Calculated properties

Compound & Symmetry & System & Method & Remark & Result & expt. \\
\hline
SbScSe2Te & - & sheet & DFT-PBE & doubtful & ionization energy 4.77 eV & - \\
ordered Zr₀.₅Ti₀.₅S₂ & P3̄m1 & +2.4% biaxial strain parallel to (0001) & hybrid DFT (HSE06) & doubtful: the step to a band edge, which was taken from another method's bands, may not hold here & computed smallest direct gap 0.931 eV & - \\
Ni₃CoHf₆Si₆ & Cm & -0.75% biaxial strain parallel to (001) & PET-OMat-S (machine-learned potential) & - & energy relative to the unstrained cell 1.507 meV/atom; mean in-plane stress, positive in tension -2.176 GPa & - \\
Cu₂SrO₃ & Cmmm & pressurized to 4.5 GPa & DFT (r2SCAN) & - & lattice constant a 3.895 Å; lattice constant b 11.43 Å; lattice constant c 3.397 Å; density 5.772 g/cm³; mean distance to the nearest neighbour 1.998 Å; shortest distance from Sr to its first shell of neighbours 2.584 Å & Cu2SrO3 (Cmmm): a = 3.931, b = 11.563, c = 3.493 Å (powder, diffraction, on the paper's own axes) \\
Pt4SiGe3 & Pm & - & DFT-PBE & - & volume 16.6 Å³ per atom & - \\
HfZr2VO8 & C222 & - & DFT-PBEsol & - & volume 13.2 Å³ per atom & - \\
Nb₃Hf₂CN₄ & Cm & - & DFT-PBEsol & - & formation energy -1.41 eV per atom & - \\
TaVN2 & Pmm2 & -3% uniaxial strain along [100] & PET-OMAD-S (machine-learned potential) & without LO-TO splitting & highest zone-center phonon 638 cm⁻¹ & - \\
WSbBr & P6̄m2 & - & rev-vdW-DF2 & - & lattice constant a 3.219 Å; lattice constant c 14.83 Å; density 9.618 g/cm³; mean distance to the nearest neighbour 2.751 Å & - \\
SnGe2Sb2Te6 & R3m & - & DFT (LDA) & - & density of states within about 0.4 eV of the Fermi level 0.214 states/eV per atom & - \\
Sc₂Pb₂Se₅ & P3̄m1 & - & rev-vdW-DF2 & - & density 6.275 g/cm³; mean distance to the nearest neighbour 2.826 Å; lattice constant a 4.051 Å; lattice constant c 16.74 Å; mean distance from the Sc site to its 6 nearest neighbours 2.768 Å & - \\
GeHfO₄ & P2₁/m & [100] axis strained by +3%, remaining dimensions unchanged & DFT-PBEsol & - & electron effective mass 0.68 electron masses & - \\
SnCuAg & I4/mmm & uniaxially strained by -1.2% along [110] & DFT-PBE & - & mean transverse strain 0.393 % & - \\
Re₂MoTi & Fm3̄m & - & DFT-PBE & - & density 14.05 g/cm³; mean distance to the nearest neighbour 2.706 Å; lattice constant a 6.249 Å; mean distance from the Re site to its 8 nearest neighbours 2.706 Å & - \\
ordered In₀.₅Al₀.₅N & P3m1 & uniaxially strained by +2.25% along [11̄00] & HSE06@PBE & - & computed band gap 2.02 eV & In0.5Al0.5N (alloy, wurtzite, P63mc): optical gap 2.56 eV (film, sputtered on sapphire, degenerate n-type 10^20-10^21 cm-3, Burstein-Moss shifted) \\
Hf2SiO & R-3m & - & DFT-PBE & - & formation energy -1.24 eV per atom & - \\
O3-ScNaO₂ & R3̄m & - & DFT-PBE & - & computed smallest direct gap 4.686 eV & - \\
ordered Ga₀.₅Al₀.₅P₀.₅Sb₀.₅ & Pmm2 & -1% biaxial strain parallel to (010) & DFT-PBEsol & - & lattice constant a 4.048 Å; lattice constant b 4.120 Å; lattice constant c 5.744 Å; density 4.324 g/cm³; mean distance to the nearest neighbour 2.452 Å; shortest distance from Sb to its first shell of neighbours 2.588 Å & - \\
BaSr2Ti3O9 & P-3m1 & +2.25% biaxial strain in the (0001) plane, other dimensions held & DFT-PBEsol & without LO-TO splitting & highest zone-center phonon 737 cm⁻¹ & - \\
ordered Mg₀.₇₅Zn₀.₂₅O & Pm3̄m & - & SevenNet-0 (machine-learned potential) & - & formation energy -2.39 eV per atom & - \\
Ge2SiN4 & Imma & - & DFT-PBE & - & lattice constant a 5.736 Å; lattice constant b 5.765 Å; lattice constant c 8.138 Å; density 5.662 g/cm³; mean distance to the nearest neighbour 1.913 Å; shortest distance from Ge to its first shell of neighbours 1.888 Å & - \\
ordered CdSn₀.₅Ge₀.₅O₃ & R3 & pressurized to 4 GPa & hybrid DFT (HSE06) & - & computed band gap 3.14 eV & - \\
Pt₃NiSi₄ & Pm & - & DFT-PBE & - & density of states within about 0.2 eV of the Fermi level 0.280 states/eV per atom & - \\
PdAg2Cu3Sn2 & Pm & -2.4% uniaxial strain along [100] & LDA+SOC & - & density of states within about 0.2 eV of the Fermi level 0.327 states/eV per atom & - \\
ordered ZrS₀.₂₅Se₁.₂₅Te₀.₅ & Pm & - & PBE+D3(BJ) & - & mean distance from the Zr site to its 6 nearest neighbours 2.739 Å & - \\
AgGaSSe & Pc & P1 order with 50% unlike pairs & AM05 & - & hole mass (harmonic mean over directions) 0.197 m_e & - \\
SrSbSe2F & P4/nmm & -1.2% biaxial strain in the (001) plane & SevenNet-l3i5+D3(BJ) (machine-learned potential) & - & volume 23.4 Å³ per atom & - \\
chromium tribromide & - & 2D form & DFT-PBE & - & magnetic moment 0.75 μB per atom & - \\
3C-SiC & F-43m & - & RPBE & without LO-TO splitting & highest zone-center phonon 771 cm⁻¹ & highest zone-centre phonon 797.5 cm⁻¹ (3C (zinc blende), 292 K, FTIR reflectance) \\
Ti₇Hf₂ & Amm2 & - & DFT-PBE & - & volume 18.5 Å³ per atom & - \\
β-AuMn & - & (111)-plane biaxial strain: +3%, cell clamped out of plane & DFT-PBEsol & - & magnetic moment 0.00 μB per atom & - \\
Ba₃GeO₅ & I4/mcm & +1.5% biaxial strain parallel to (001) & DFT-PBE & - & strain normal to the (001) plane -1.452 % & - \\